crystal  symmetry  system  method  remark  volume [Å³ per atom]  experiment
Pd3Al  Pm-3m  -  MEAM (force field)  -  14.0  -
chalcopyrite CuAlSe2  -  +3% (100) biaxial strain  MACE-MPA-0 (machine-learned potential)  -  22.7  unstrained CuAlSe2 (I-42d): volume 21.54 Å³/atom (diffraction)
Sr4Ti3O10  I4/mmm  at 12 GPa  r²SCAN  -  11.9  -
TiSHI  R3m  -  HSE06+D3  -  17.1  -
C21H12OTe2  P2/c  -  r2SCAN+rVV10  doubtful: the cells may differ in a second way, such as a distortion that only some of them made, so their differences needn't come from the stated change  11.3  -
Co4CuIn  F-43m  -  r²SCAN  -  12.9  -
Co2Au5Si  Pbam  -  r²SCAN  -  15.9  -
KAg2PCl6  R3  -  GGA-PBEsol  -  27.0  -
Pd3Al5  Pmmm  -  r²SCAN  -  14.6  -
Ca2Co2Cu  Immm  parallel spin alignment  GGA-PBEsol  -  17.7  -
MoIr3Si5  P3m1  -  GGA-PBEsol  -  15.6  -
Fe6Co  R-3m  at 3 gigapascals  GGA-PBEsol  -  10.8  -
A15 Ta3Sn  -  -  GGA-PBEsol  -  18.2  volume 18.36 Å³/atom (diffraction)
Ca4ZnSn2  R-3m  -  LDA  -  28.1  -
HfVSi  P4/nmm  -  MS-B86bl  -  15.9  -
CsTlRuH6  F-43m  -  SevenNet-l3i5 (machine-learned potential)  -  17.3  -
Sr2NiCu  P63/mmc  -  HSE  -  30.8  -
CuAl2-type FeGe2  -  -  CHGNet 0.3.0 (machine-learned potential)  -  14.4  -
Rh6CuNiAl4  I4/mmm  -  PET-OMat-S (machine-learned potential)  -  13.3  -
C7H9NO2S  P1  -  HSE06+D3  -  9.6  volume 10.14 Å³/atom (295 K, diffraction)
BaRu2SnO6  P4/mmm  -  GGA-PBEsol  doubtful  12.2  -
ZrS  P4/nmm  -  vdW-DF3-opt1  -  17.6  volume 19.88 Å³/atom (diffraction)
Mg6AgGa2  P-62m  -  HSE  -  20.0  -
FeBi2F8  C2/m  +1% (001) biaxial strain  r²SCAN  -  14.7  -
NbMo3S7Se  P3m1  -  r2SCAN+D3(BJ)  -  18.6  -
Na2ZnGeTe4  I-4  -  PET-OMat-S (machine-learned potential)  -  35.0  -
MnFe  P4/mmm  -  MEAM (force field)  -  12.1  -
Mo6MnFeAl4C4  Cm  -  GGA-PBEsol  -  12.4  -
AlNb4Mo5  P4/mmm  -  r²SCAN  -  16.5  -
Hf4NbC4  I4/m  -2% (001) biaxial strain  r²SCAN  -  13.2  -
Pd5AuBi4  Immm  at 4 gigapascals  GGA-PBEsol  -  20.0  -
ordered Sn0.5Ge0.5Se0.125S0.125Te0.75  Pm  +1% (001) biaxial strain  r²SCAN  -  29.2  -